ZrTiVN₄ (Cmc2₁) was studied in LDA, where its theoretical electronic band gap equals 0.00 eV.
GeH3Cl (Cmc21) (+1% biaxial strain in the (001) plane) was studied in r2SCAN+rVV10, where its theoretical electronic band gap equals 5.22 eV.
Within HSEsol, PS2 (P42nm) is found to have a theoretical electronic band gap of 0.79 eV.
Rb₃NbSe₃Te (R3m) was studied in PBEsol+SOC, where its theoretical electronic band gap equals 1.64 eV.
ordered AsSe₁.₅S₀.₅ (Cm) was studied in HSE06+D3, where its theoretical electronic band gap equals 1.30 eV.
Within GAM, In₃Al₂N₄As (Imm2) (biaxially strained by -0.8% in the (001) plane) is found to have a theoretical electronic band gap of 0.00 eV.
Within HSE06, K₇AgO₄ (Imm2) is found to have a theoretical electronic band gap of 1.57 eV.
MgMnSTe (P4/mmm) was studied in HSE06 (remark: not the ground state), where its theoretical electronic band gap equals 0.00 eV.
Within HSE06, TaPt₃ (Pmmn) is found to have a theoretical electronic band gap of 0.00 eV.
Within HSE06, ZrFeSi (P4/nmm) (on the lattice of LuFeSi) is found to have a theoretical electronic band gap of 0.00 eV.
RaCrS2 (P4/nmm) (+4.5% biaxial strain in the (001) plane) was studied in HSE06 (remark: doubtful), where its theoretical electronic band gap equals 0.79 eV.
cubic Laves phase YCo2 (Fd-3m) (+0.8% biaxial strain in the (111) plane) was studied in PBEsol+DMFT, where its theoretical electronic band gap equals 0.00 eV. In experiments on unstrained YCo2 (Fd-3m), the band gap is 0 eV (a metal, no gap).
Within vdW-DF2, TiTa₄Re₅ (P4/mmm) is found to have a theoretical electronic band gap of 0.00 eV.
HfNbPtS₆ (P3m1) (under uniaxial strain of +1% in the [112̄0] direction) was studied in PBEsol+DMFT, where its theoretical electronic band gap equals 0.00 eV.
Within PBEsol, MgIn₂S₃ (P3̄m1) is found to have a theoretical electronic band gap of 0.00 eV.
Sc₃SbTe₂ (C2/c) was studied in vdW-DF2, where its theoretical electronic band gap equals 0.00 eV.